When orthorhombic Sr2PdO3 (Immm) (-1.5% biaxial strain in the (100) plane) is calculated with PBE, the wavenumber of the lowest-lying optical phonon at the Brillouin zone centre (negative if imaginary) is -163.8 cm⁻¹.

We ran PBEsol on fluorite PrO2 (Fm-3m) (at 12 GPa) and found that its wavenumber of the lowest-lying optical phonon at the Brillouin zone centre (negative if imaginary) is 334.8 cm⁻¹.

Experiment gives unstrained CuAlO2 (R-3m) an electronic permittivity of 3.6 (single crystal, along c, refractive index from interference fringes). We ran PBEsol+D3(BJ) on 2H-CuAlO2 (P6_3/mmc) (+2.4% biaxial strain in the (0001) plane, other dimensions held) and found that its wavenumber of the lowest-lying optical phonon at the Brillouin zone centre (negative if imaginary) is 74.94 cm⁻¹ and its ⟨ε_∞⟩ is 5.636.

When α-B6O (-0.8% uniaxial strain along [1-100]) is calculated with PBEsol, the wavenumber of the lowest-lying optical phonon at the Brillouin zone centre (negative if imaginary) is 370.6 cm⁻¹, the ⟨ε_∞⟩ is 5.826 and the static refractive index n(0) averaged over directions is 2.414.

We ran PET-OMAD-S (machine-learned potential) on cubic Cd4Te3Se (P-43m) (+3% biaxial strain in the (111) plane) and found that its wavenumber of the lowest-lying optical phonon at the Brillouin zone centre (negative if imaginary) is 38.20 cm⁻¹.

We ran LDA on antifluorite K2O (Fm-3m) (+1.6% uniaxial strain along [111], other dimensions held) and found that its wavenumber of the lowest-lying optical phonon at the Brillouin zone centre (negative if imaginary) is 160.0 cm⁻¹.

We ran PBE on orthorhombic InGa2Sb3 (Imm2) and found that its wavenumber of the lowest-lying optical phonon at the Brillouin zone centre (negative if imaginary) is 44.65 cm⁻¹.

We ran optB88-vdW on cubic WS3 (Pm-3m) (-2.4% biaxial strain in the (111) plane) (remark: doubtful) and found that its wavenumber of the lowest-lying optical phonon at the Brillouin zone centre (negative if imaginary) is -34.60 cm⁻¹.

We ran PBEsol on cubic MgIr2Si (Fm-3m) and found that its wavenumber of the lowest-lying optical phonon at the Brillouin zone centre (negative if imaginary) is 155.8 cm⁻¹.

When rhombohedral CTi3O8 (R3m) is calculated with SevenNet-l3i5+D3(BJ) (machine-learned potential), the wavenumber of the lowest-lying optical phonon at the Brillouin zone centre (negative if imaginary) is -171.5 cm⁻¹.

We ran MACE-MPA-0+D3(BJ) (machine-learned potential) on orthorhombic KYSn2O6 (Amm2) and found that its wavenumber of the lowest-lying optical phonon at the Brillouin zone centre (negative if imaginary) is -58.61 cm⁻¹.

We ran PET-OMAD-S+D3(BJ) (machine-learned potential) on hexagonal Mg3BiPAs2 (P-6m2) (at 2 GPa) and found that its wavenumber of the lowest-lying optical phonon at the Brillouin zone centre (negative if imaginary) is -46.46 cm⁻¹.